First-principles data

## T′-La2CuO4 (I4/mmm), at 2 GPa
MACE-MPA-0 (machine-learned potential) results
volume: 14 Å^3/atom
measured: La2CuO4 (Cmce) at ambient pressure: volume 13.63 Å³/atom (diffraction)

## beta-MoSi2 (P6222), +3% biaxial strain in the (0001) plane, other dimensions held
HSEsol results
computed Eg^dir: 0.902 eV